First-principles data

* La2AgCuSi2 [No. 187], -0.8% uniaxial strain along [0001]: PBEsol mean atomic volume 21.8 Å³/atom
* ordered MgSn0.5Si0.5N2 [No. 5], +3.6% biaxial strain in the (001) plane, other dimensions held: PBE hole effective mass (harmonic mean over directions) 5.136 m_0, energy relative to the unstrained structure 32.42 meV/atom, average in-plane stress (tensile positive) 10.90 GPa
* HfTaC2 [P4/mmm]: PBE mean atomic volume 11.9 Å³/atom
* FeGe2 (iron digermanide) [No. 69]: RPBE (remark: doubtful: the run may have ended in a false, metastable or unconverged electronic or spin state) N(E) within ~0.4 eV of E_F 0.421 states/eV per atom, largest single-site spin moment (m_max) 1.378 Bohr magnetons [experimental value: FeGe2 (tetragonal Al2Cu type, I4/mcm): ordered moment = 1.2 μB (for Fe)]
* alpha-calcium fluoride, +2.25% shear strain between [001] and [110]: PBEsol softest optical mode frequency at q = 0 (negative if unstable) 239.4 1/cm, mean electronic dielectric constant ε_∞ 2.316, static refractive index n(0) averaged over directions 1.522 [experimental value: unstrained CaF2 (Fm-3m): electronic permittivity = 2.04; unstrained CaF2 (fluorite, Fm-3m): refractive index = 1.4339 (at 589 nm)]
* BaSr3Si4N8 [Cm], +1.5% biaxial strain in the (001) plane: revPBE+D3(BJ) electron effective mass m* 0.43 m_0
* Co3RuGeSi3 [R3]: PBEsol net magnetic moment μ 0.12 Bohr magnetons per atom
* WTiO4 [No. 65], -1% biaxial strain in the (100) plane: PBEsol N(E) within ~0.2 eV of E_F 0.575 states/eV per atom, energy relative to the unstrained structure 4.066 meV/atom, average in-plane stress (tensile positive) -6.223 GPa
* LiInTe2 (lithium indium telluride) [No. 160], +2% biaxial strain in the (0001) plane: PBE (remark: doubtful: it includes the strain energy of another functional's geometry) energy relative to the unstrained structure -2.473 meV/atom
* ordered In0.25Ga0.75N [No. 156]: HSE06@PBE calculated bandgap 1.80 eV [experimental value: In0.25Ga0.75N (alloy, wurtzite, P63mc): band gap = 2.71 eV (film, spectroscopic ellipsometry)]
* wurtzite GaN [P63mc], -2.4% uniaxial strain along [1-100]: Stillinger-Weber (force field) energy relative to the unstrained structure 5.816 meV/atom, uniaxial stress σ (positive in tension) -6.694 GPa
* Co4PtSi10 [No. 12]: MACE-MPA-0 (machine-learned potential) (remark: without LO-TO splitting) maximum zone-center phonon frequency (no LO-TO splitting) 372 1/cm
* Al2GaN2As [No. 156]: PBE N(E) within ~0.2 eV of E_F 0.193 states/eV per atom
* ordered Au2S0.5Se0.5 [No. 38]: PBE (remark: doubtful) mean nearest-neighbor separation 2.417 angstrom, unit-cell edge length a 7.327 angstrom, length of lattice vector c 9.133 angstrom
* ordered Sc0.6Al0.4N [No. 71]: PBEsol (remark: doubtful) electron effective mass m* 0.34 m_0
* ordered In0.5Ga0.5P [No. 156], at 6 GPa: GW (G0W0 from PBE) calculated minimum direct band gap 1.762 eV [experimental value: In0.5Ga0.5P (alloy, F-43m) at ambient pressure: band gap = 1.9 eV (295 K)]